First-principles data

Si [Ia-3]
functional: DFT (LDA)
volume: 17.7 Å³/atom
observed: volume 18.26 Å³/atom (diffraction)

hcp scandium(0001) surface [P6_3/mmc, #194], 10.2 Å film
functional: DFT (PBE)
work function: 3.52 eV
observed: Sc (P63/mmc): work function 3.5 eV

AsPTe3 [C2/m], sheet, 2 layers
functional: PET-OMAD-S+D3(BJ) (machine-learned potential)
cleavage energy: 0.93 J/m2

orthorhombic NiPdCoMn [Pmm2, #25]
functional: SevenNet-0 (machine-learned potential)
remark: without LO-TO splitting
highest zone-center phonon frequency: 225 cm-1

Ti3AlC [R-3m], B substituting for C, 1 in 7
functional: PET-MAD-S 1.6 (machine-learned potential)
substitution energy: 1.43 eV

ZrPtSn [F-43m], (110) surface, 6.8 Å film
functional: DFT (PBE)
surface energy: 1.72 J/m2

rhombohedral ordered Ta0.6Nb0.4C [R-3m, #166], B incorporated on the C sublattice (BC) (next to 6 Nb), 6.67% B
functional: DFT (PBEsol)
lattice constant a: 3.149 Å
lattice constant c: 38.57 Å
mean distance from the doped site to its 6 nearest neighbours: 2.250 Å
change in volume per atom: 0.552 %

Be3ZnO4 [Amm2]
functional: DFT (PBEsol)
static dielectric constant: 8.2